First-principles data

| Formula | Space group | Functional | Result | experiment |
|---|---|---|---|---|
| In3 Ru1 | P42/mnm, #136 | AM05 | longitudinal speed of sound 4.48 km/s; transverse speed of sound 2.55 km/s; Debye temperature 299 K | Debye temperature = 258 K (single crystal, calorimetric, specific heat) |
| V (vanadium) | Im-3m, #229 | vdW-DF2 | longitudinal speed of sound 5.71 km/s; transverse speed of sound 1.88 km/s; Debye temperature 250 K | longitudinal speed of sound = 6015 m/s (bcc, polycrystal), transverse speed of sound = 2.78 km/s (polycrystal, 295 K, ultrasonic interferometry), Debye temperature = 380 K (compiled low-temperature limit) |
| IrSb3 (iridium triantimonide) | Im-3, #204 | vdW-DF3-opt2 | longitudinal speed of sound 4.48 km/s; transverse speed of sound 2.59 km/s; Debye temperature 289 K | longitudinal speed of sound = 4675 m/s (skutterudite, 298 K, ultrasonic), transverse speed of sound = 2717 m/s (skutterudite, 298 K, ultrasonic), Debye temperature = 303 K (skutterudite) |
| KI (potassium iodide) | Fm-3m, #225 | revTPSS | longitudinal speed of sound 2.43 km/s; transverse speed of sound 1.37 km/s; Debye temperature 123 K | longitudinal speed of sound = 2.62 km/s (at 298 K), transverse speed of sound = 1.371 km/s (NaCl structure, polycrystal, derived from elastic constants and density, VRH average), Debye temperature = 131 K (NaCl structure, 298 K, from elastic constants) |
| sanmartinite (zinc tungstate) | - | r2SCAN+rVV10 | longitudinal speed of sound 5.58 km/s; transverse speed of sound 2.74 km/s; Debye temperature 410 K | - |
| chromium aluminum carbide MAX phase | P63/mmc, #194 | r²SCAN | longitudinal speed of sound 8.11 km/s; Debye temperature 737 K | longitudinal speed of sound = 7550 m/s (211 MAX phase), Debye temperature = 644 K (polycrystal, from elastic constants, ultrasonic speeds of sound) |
| rock-salt sodium fluoride | - | LAK | longitudinal speed of sound 6.17 km/s; transverse speed of sound 3.53 km/s; Debye temperature 507 K | longitudinal speed of sound = 5.66 km/s (rock salt, polycrystal), transverse speed of sound = 3.33 km/s (isotropic speed), Debye temperature = 492 K (NaCl structure, 298 K, from elastic constants) |
| hcp hafnium | P63/mmc, #194 | BLYP | longitudinal speed of sound 3.62 km/s; transverse speed of sound 1.95 km/s; Debye temperature 228 K | longitudinal speed of sound = 3671 m/s (hcp, 293 K), transverse speed of sound = 2000 m/s (hcp), Debye temperature = 252 K (hex) |
| PbF2 | Fm-3m | r2SCAN+D3 | longitudinal speed of sound 3.77 km/s; transverse speed of sound 1.77 km/s; Debye temperature 230 K | longitudinal speed of sound = 3.407 km/s (fluorite, 298 K, Hill average of single-crystal elastic constants, resonance), transverse speed of sound = 1.72 km/s (fluorite, polycrystal), Debye temperature = 219 K (cubic) |
| joegoldsteinite (manganese thiochromite) | - | r²SCAN | longitudinal speed of sound 6.10 km/s; transverse speed of sound 3.16 km/s; Debye temperature 398 K | - |
| tetragonal zinc phosphide | - | revPBE | longitudinal speed of sound 4.83 km/s; transverse speed of sound 2.74 km/s; Debye temperature 337 K | longitudinal speed of sound = 5290 m/s (polycrystal, ultrasonic), transverse speed of sound = 2501 m/s (polycrystal, ultrasonic), Debye temperature = 284 K (300 K) |
| marcasite-type RuSb2 | Pnnm | rVV10 | longitudinal speed of sound 4.90 km/s; transverse speed of sound 2.93 km/s; Debye temperature 337 K | Debye temperature = 359 K (single crystal, calorimetric, specific heat) |
| γ-copper(I) iodide | F-43m, #216 | r²SCAN | longitudinal speed of sound 3.35 km/s; transverse speed of sound 1.65 km/s; Debye temperature 181 K | longitudinal speed of sound = 2.797 km/s (zincblende, single crystal, 300 K, Hill average of single-crystal constants, ultrasonic pulse), Debye temperature = 181 K (zincblende) |
| Ti2GeC MAX phase | - | rev-vdW-DF2 | longitudinal speed of sound 7.38 km/s; transverse speed of sound 4.41 km/s; Debye temperature 613 K | Debye temperature = 625 K (211 MAX phase, calorimetric) |
| RbOs2O6 β-pyrochlore | - | r2SCAN+D4 | longitudinal speed of sound 5.88 km/s; transverse speed of sound 3.43 km/s; Debye temperature 466 K | Debye temperature = 186 K (β-pyrochlore) |
| cadmium silicon phosphide chalcopyrite | - | MS2 | longitudinal speed of sound 5.97 km/s; transverse speed of sound 3.26 km/s; Debye temperature 389 K | Debye temperature = 282 K (chalcopyrite) |
| rutile-type chromium dioxide | - | LAK | longitudinal speed of sound 9.06 km/s; transverse speed of sound 4.89 km/s; Debye temperature 746 K | - |
| orthorhombic yttrium barium copper oxide | - | r2SCAN+U | longitudinal speed of sound 5.69 km/s; transverse speed of sound 3.17 km/s; Debye temperature 437 K | longitudinal speed of sound = 4.2 km/s (ceramic, 300 K), transverse speed of sound = 2.6 km/s (ceramic, 300 K), Debye temperature = 371 K (Y-123, calorimetric, sample with double transition, fit for T^2 = 0.16-36 K2, low-temperature specific heat) |
| AlB2-type chromium diboride | P6/mmm, #191 | optB88-vdW | longitudinal speed of sound 9.67 km/s; transverse speed of sound 5.88 km/s; Debye temperature 970 K | Debye temperature = 726 K |
| rock-salt NaBr | Fm-3m | BLYP | longitudinal speed of sound 3.24 km/s; transverse speed of sound 1.86 km/s; Debye temperature 201 K | longitudinal speed of sound = 3.357 km/s (rock salt, 298 K, Hill average of single-crystal elastic constants, ultrasonic pulse), transverse speed of sound = 1.89 km/s (at 298 K), Debye temperature = 225 K (cubic, single crystal) |
| CsCl-type PdIn | - | optB86b-vdW | longitudinal speed of sound 3.96 km/s; transverse speed of sound 1.70 km/s; Debye temperature 217 K | - |
| half-Heusler LuPtBi | F-43m, #216 | rev-vdW-DF2 | longitudinal speed of sound 3.40 km/s; transverse speed of sound 1.77 km/s; Debye temperature 203 K | Debye temperature = 190 K (cubic half-Heusler, calorimetric, specific heat) |
| Au (gold) | - | GGA-PBEsol | longitudinal speed of sound 3.29 km/s; transverse speed of sound 1.12 km/s; Debye temperature 146 K | longitudinal speed of sound = 3.24 km/s (polycrystal, 295 K), transverse speed of sound = 1.2 km/s (approximate), Debye temperature = 165 K (compiled low-temperature limit) |
| rhombohedral antimony telluride | R-3m, #166 | MS2 | longitudinal speed of sound 1.97 km/s; transverse speed of sound 1.31 km/s; Debye temperature 109 K | longitudinal speed of sound = 2.95 km/s (polycrystal, 300 K, resonant ultrasound), transverse speed of sound = 1.75 km/s (polycrystal, 300 K, resonant ultrasound), Debye temperature = 162 K |